First-principles data

EAM (force field) run on Ni1 W2 in I4/mcm finished: lowest optical phonon at the zone centre (negative if imaginary) = 136.1 cm⁻¹
PBEsol run on Mo1 O6 Pb3 in R-3 finished: mean electron effective mass = 0.47 electron masses
PBEsol run on Ag1 In1 Mn2 Te4 in I-42m, (001) biaxial strain, ε = +1.5% finished: volume = 31.0 Å³ per atom
MS-PBEl run on cesium metaniobate in R3m finished: volume = 16.3 Å³ per atom [measured: CsNbO3 (P21/c): volume 18.67 Å³/atom (diffraction)]